First-principles data

[RPBE] La₂CCl (space group R3̄m, no. 166): hexagonal lattice constant a = 3.900 Å, lattice parameter c (hexagonal setting) = 22.504 Å
[DFT (r2SCAN)] HfB₂ (space group P6/mmm, no. 191): length of lattice vector a = 3.137 Å, c-axis lattice parameter = 3.479 Å; vs lab value: a = 3.14, c = 3.48 Å (powder)
[DFT-PBEsol] polar Pca2₁ phase of ZrO₂ doped with N on 3.12% of anion sites and compensated by vacancies on 1.56% of O sites, epitaxial (111) film, in-plane biaxial strain of +2%, Zr₃₂O₆₁N₂ supercell (remark: not checked against measurements): unit-cell dimension a = 5.295 Å, cell length b = 5.100 Å, c-axis lattice parameter = 5.112 Å
[DFT (r2SCAN)] Pca2₁ HfO₂ with 9.38% Pb on cation sites, compensated by vacancies on 4.69% of O sites, fully relaxed, single Hf₂₉Pb₃O₆₁ SQS (remark: not checked against measurements): unit-cell dimension a = 5.304 Å, cell length b = 5.028 Å, c-axis lattice parameter = 5.126 Å
[DFT (r2SCAN)] RuAl₂ (space group I4/mmm, no. 139): length of lattice vector a = 3.123 Å, c-axis lattice parameter = 8.445 Å
[DFT (LDA)] wurtzite AlN with 41.7% Sc on the cation sublattice, (0001) film, biaxial strain ε = +2%, one quasi-random cation arrangement in an Al₂₈Sc₂₀N₄₈ cell (remark: not checked against measurements): unit-cell dimension a = 3.368 Å, c-axis lattice parameter = 4.599 Å
[DFT (LDA)] wurtzite GaN alloyed with Li and Zr at 12.5% and 25% of the cation sites, respectively, fully relaxed, single Ga₃₀Zr₁₂Li₆N₄₈ SQS (remark: not checked against measurements): unit-cell dimension a = 3.305 Å, c-axis lattice parameter = 5.048 Å
[DFT (LDA)] perovskite SrHfO3 with 1 Mg for Hf and 1 O vacancy in 8 formula units, lowest arrangement found, stress-free, space group P1, pseudocubic axes a ≤ b ≤ c (remark: not checked against measurements): length of lattice vector a = 4.023 Å, unit-cell dimension b = 4.025 Å, c-axis lattice constant = 4.032 Å, V_f.u. = 65.29 Å³, ⟨B–X–B⟩ angle (B = octahedral cation, X = bridging anion) = 156.3 deg, maximum deviation of the cell angles from 90° = 0.3 deg
[hybrid DFT (HSE06)] polar Pca2₁ phase of HfO₂ with 6.25 cat.% La and F on 3.12% of anion sites, fully relaxed, single Hf₃₀La₂O₆₂F₂ SQS (remark: not checked against measurements): unit-cell dimension a = 5.288 Å, cell length b = 5.078 Å, c-axis lattice parameter = 5.109 Å
[r2SCAN+rVV10] layered hexagonal phase of ZnO with a magnesium cation fraction of 16.7%, constrained to stay flat, epitaxially strained to the (0001) plane of the wurtzite phase at 0% biaxial strain, single Zn₄₀Mg₈O₄₈ SQS (remark: not checked against measurements): unit-cell dimension a = 3.232 Å, c-axis lattice parameter = 4.770 Å
[DFT (LDA)] RP-phase Ca₄Zr₃O₁₀, fully relaxed, space group P21/c, axes of the ideal Ruddlesden-Popper cell with a ≤ b (remark: this method missed its lab check; the Ruddlesden-Popper cell can't hold tilts that may lower it): length of lattice vector a = 3.980 Å, unit-cell dimension b = 3.980 Å, c-axis lattice constant = 27.516 Å, V_f.u. = 217.81 Å³
[DFT (r2SCAN)] A15 V₃Co: length of lattice vector a = 4.615 Å; vs lab value: a = 4.675 Å (cubic)
[r2SCAN+rVV10] layered hexagonal (held flat) AlN with La on 8.33% of the cation sites, clamped to the wurtzite phase's (0001) plane at -3% biaxial strain, one quasi-random Al44La4N48 cell (remark: not checked against measurements): unit-cell dimension a = 3.084 Å, c-axis lattice parameter = 5.460 Å
[r2SCAN+rVV10] zincblende ZnO with 16.7% Sr cation substitution, fully relaxed, single Zn₄₀Sr₈O₄₈ SQS (remark: not checked against measurements): unit-cell dimension a = 4.675 Å
[r2SCAN+rVV10] w-Al₀.₆₇Sc₀.₃₃N:(Si,C) with Si substituting 2.08% of cations and C substituting 2.08% of anions, fully relaxed, single Al₃₁Sc₁₆SiCN₄₇ SQS (remark: not checked against measurements): unit-cell dimension a = 3.264 Å, c-axis lattice parameter = 4.984 Å
[DFT-PBEsol] perovskite SrTiO3 with 1 Na for Sr and 1 F for O in 4 formula units, lowest arrangement found, stress-free, space group Cm, pseudocubic axes a ≤ b ≤ c (remark: not checked against measurements; its symmetry isn't settled): length of lattice vector a = 3.851 Å, unit-cell dimension b = 3.899 Å, c-axis lattice constant = 3.908 Å, V_f.u. = 58.69 Å³, ⟨B–X–B⟩ angle (B = octahedral cation, X = bridging anion) = 167.1 deg, maximum deviation of the cell angles from 90° = 0.2 deg